Simulation summary

| formula | case | functional | computed E_gap [eV] | measured |
|---|---|---|---|---|
| defect chalcopyrite Al2HgSe4 | -3% isotropic strain within the (110) plane | HSE06@PBE | 2.22 | - |
| molybdenum(VI) oxide (MoO3) | two-dimensional crystal, in-plane ε_xx = ε_yy = -0.8% | HSE06 | 2.98 | - |
| NaCl-type calcium telluride | - | PBE | 1.42 | optical gap 4.1 eV |
| tetragonal hafnia | - | GW (G0W0 from LDA) | 6.43 | HfO2 (phase not stated): band gap 5.8 eV (approximate value) |